Simulation summary

compound; space group; system; functional; remark; result; observed
rock salt lutetium monosulfide; -; -; PET-OMat-S (machine-learned potential); -; volume 19.4 Å³ per atom; volume = 19.21 Å³/atom (diffraction)
CaBe2CS; P3m1; +2.4% biaxial strain in the (0001) plane; PBE; without LO-TO splitting; highest Γ-point phonon frequency 844 cm⁻¹; -
tetragonal ZrTiCoSi2; I-4m2; -; SCAN; doubtful: it includes the strain energy of another functional's geometry; formation energy -0.61 eV atom⁻¹; -
trigonal Cd2HgS2Se; P3m1; -0.8% (0001) biaxial strain; HSE06; -; calculated band gap 0.85 eV; -
orthorhombic MnOF; Pnma; -; rev-vdW-DF2; -; "lattice parameter along the a axis 11.33 Å; b 3.718 Å; cell parameter along the c axis 3.237 Å; calculated density 4.381 g/cc; average nearest-neighbor distance 1.900 Å; shortest bond length from Mn to its first coordination sphere 1.892 Å"; -
Hf2Sn3O10; Cmmm; -; MACE-MPA-0 (machine-learned potential); without LO-TO splitting; highest Γ-point phonon frequency 730 cm⁻¹; -
monoclinic HfSnSi2O8; Pm; in the SnGeSi2O8 lattice; r²SCAN; -; calculated band gap 3.19 eV; -
tetragonal YCrCo8Si4; I4/mcm; -; PBE; -; volume 12.3 Å³ per atom; -
Na2Cl3; R-3c; -; PBEsol; -; formation energy -1.41 eV atom⁻¹; -
orthorhombic In2B3P5; Imm2; -; r2SCAN+rVV10; -; calculated E_g^dir 0.560 eV; -
tetragonal ordered BaTi0.5Zr0.5O3; P4/mmm; [100] axis strained by +2%, remaining dimensions unchanged; PBEsol; -; electron effective mass 0.60 m_0; -
tetragonal TiCoCuNi; P4mm; in the TiCoCuAl lattice; LDA; -; "average DOS within approximately ±0.2 eV of the Fermi level 1.350 states/eV per atom; DOS spin polarization near E_F -34.85 %; maximum site-projected spin moment 0.952 μ_B"; -